First-principles data

Within MACE-MPA-0 (machine-learned potential), Ba2SnOS3 (Immm) is found to have a lowest zone-center optical phonon frequency (negative if imaginary) of -40.35 cm⁻¹.
Within rev-vdW-DF2, SnGeS2 (Pm) is found to have a G_VRH of 20.30 GPa, an E_VRH of 49.03 GPa, a Poisson's ratio from the Hill-averaged bulk and shear moduli of 0.208, a longitudinal wave velocity of the polycrystalline aggregate of 3.487 km/s, a polycrystalline shear wave velocity of 2.118 km/s and a Θ_D (elastic) of 243.5 K.
Within LDA, BaCaMg (I4mm) (-1% biaxial strain parallel to (110)) is found to have an average volume per atom of 37 Å^3/atom.
FrGaO2 (I-42d) (-2.4% biaxial strain parallel to (001)) was studied in r2SCAN, where its lowest zone-center optical phonon frequency (negative if imaginary) equals 26.00 cm⁻¹, its ε_∞ (isotropic average) equals 3.527, its directionally averaged long-wavelength refractive index equals 1.878 and its refractive index difference n_e − n_o equals -0.002.
Within PBEsol, KRb2ScCl6 (R-3) is found to have a static ε_r of 7.
Within SOGGA, PdPtBr6 (R-3) (remark: doubtful: a missing or small moment may come from starting with too little spin, or none) is found to have a lowest zone-center optical phonon frequency (negative if imaginary) of 53.50 cm⁻¹.
Within PBEsol, BSiPN4 (R3) (ε_biax = +4.5% in the (10-10) plane, all other strains zero) is found to have a static ε_r of 7.
Within MACE-MPA-0 (machine-learned potential), CsKAgSb (P21/m) (-2.4% biaxial strain parallel to (001)) (remark: without LO-TO splitting) is found to have a highest phonon wavenumber at q = 0 (without LO–TO splitting) of 188 cm⁻¹.
GdAgO (P4/nmm) was studied in r2SCAN, where its total magnetic moment per atom equals 2.3 μB/atom.
Within HSE06+D3, Bi2STeBr2 (P3m1) is found to have an average volume per atom of 33 Å^3/atom.
Zn2Cd3S3Se2 (R3m) was studied in r2SCAN, where its lowest zone-center optical phonon frequency (negative if imaginary) equals 24.94 cm⁻¹.
Within HSE06, Ta2ZrCN2 (P3m1) is found to have a formation energy from the elements of -1.1 eV per atom.
Co2Zn2Ge (P-3m1) (-0.8% uniaxial strain along [11-20]) was studied in r2SCAN, where its density of states within about 0.2 eV of the Fermi energy equals 0.572 states/eV per atom, its elastic strain energy equals 0.469 meV atom⁻¹ and its applied uniaxial stress (σ > 0 for tension) equals -1.366 GPa.
PtGe (platinum monogermanide) (P213) was studied in LDA, where its formation energy from the elements equals -0.3 eV per atom. Experiment gives PtGe (Pnma) a formation enthalpy of -90.79 kJ/mol, or -0.4705 eV/atom (direct synthesis calorimetry).
Within PBEsol, Zr3In (P63/mmc) is found to have a density of states within about 0.2 eV of the Fermi energy of 0.962 states/eV per atom, a G_VRH of 43.06 GPa, an E_VRH of 113.6 GPa, an elastic modulus C11 of 163.6 GPa, an elastic modulus C12 of 86.96 GPa and an elastic modulus C13 of 61.96 GPa.
SrSnSO6 (P312) was studied in PBE0-1/3 (remark: without LO-TO splitting), where its highest phonon wavenumber at q = 0 (without LO–TO splitting) equals 787 cm⁻¹.